Simulation summary

formula  space group  system  theory  atomic volume [A^3/atom]  lab value
1T-HfSe2  P-3m1  -  PBE+D3(BJ)  24.2  -
TiPtSi4  Amm2  -  r²SCAN  14.2  -
InScN2  P3m1  -  PET-MAD-S 1.6 (machine-learned potential)  15.0  -
PtRb2S2  No. 71  [100] axis strained uniaxially by -1.2%  GGA-PBE  27.1  unstrained PtRb2S2 (Immm): volume = 26.33 Å³/atom (diffraction)
In4S3Te3  No. 12  -  PBE+D3(BJ)  27.0  -
Zn3MgO4  No. 215  [001] axis strained uniaxially by +3%  PET-MAD-S 1.6+D3(BJ) (machine-learned potential)  11.7  -
rutile GeO2  No. 136  [110] axis strained uniaxially by -0.75%  PET-OMat-S (machine-learned potential)  9.7  unstrained GeO2 (P42/mnm): volume = 9.20 Å³/atom (diffraction)
GeSi2  Cm  +1.6% uniaxial strain along [010]  PET-OMat-S (machine-learned potential)  23.4  -
In2PAs  No. 115  -  PET-OMAD-S (machine-learned potential)  26.8  -
MoW  No. 65  -  LDA  15.2  -
NiO  No. 136  -  rigid-ion Morse (force field)  12.4  NiO (Fm-3m): volume = 9.12 Å³/atom (diffraction)
cubic ZrO2  -  -  GGA-PBE  11.2  volume = 10.99 Å³/atom (diffraction)